Computed values

PBE run on Cu4OSe (space group P-43m) (remark: doubtful: it includes the strain energy of another functional's geometry) finished: ΔE_f = -0.16 eV/atom
rev-vdW-DF2 run on α-tin selenide finished: ΔE_f = -0.48 eV/atom [observed: formation enthalpy -88.7 kJ/mol (298.15 K)]
TPSS run on Zn2SeTe (space group P3m1) (remark: doubtful: it includes the strain energy of another functional's geometry) finished: ΔE_f = -0.52 eV/atom
r2SCAN run on Sc3B5N8 (space group Cm) finished: ΔE_f = -1.22 eV/atom
PBEsol run on CsPbI3 (space group P4/mbm) (remark: doubtful: it includes the strain energy of another functional's geometry) finished: ΔE_f = -1.17 eV/atom [observed: CsPbI3 (Pnma): formation enthalpy -538.9 kJ/mol, or -1.117 eV/atom (solution calorimetry in DMSO)]
LDA run on Zn2SrSi2 (space group Imm2) (remark: doubtful: it includes the strain energy of another functional's geometry) finished: ΔE_f = -0.27 eV/atom
LDA run on Sn3Si4Ge (space group R3) (remark: doubtful: it includes the strain energy of another functional's geometry) finished: ΔE_f = 0.24 eV/atom
LDA run on Ti2SiGe3 (space group C2) finished: ΔE_f = -0.51 eV/atom